Computed values

Within EAM (force field), body-centered cubic Nb ((001) biaxial strain, ε = +0.75%) is found to have a strain energy of 1.365 meV per atom and a mean in-plane stress (negative in compression) of 1.571 GPa. rock-salt TiC in Fm-3m (+2.4% biaxial strain in the (001) plane) was studied in PBE, where its V/N equals 10.6 Å³ per atom. As measured, unstrained TiC (Fm-3m) has a volume of 10.13 Å³/atom (diffraction). hexagonal close-packed Rb was studied in PW91, where its electronic DOS in a window of about ±0.2 eV centered on the Fermi energy equals 0.889 states/eV per atom. zircon-type ZrSiO4 was studied in PBEsol (remark: without LO-TO splitting), where its ω_max(Γ) equals 999 cm⁻¹. As measured, ZrSiO4 (I41/amd) has a highest zone-centre phonon of 1008 cm⁻¹ (zircon, tetragonal, Raman spectroscopy).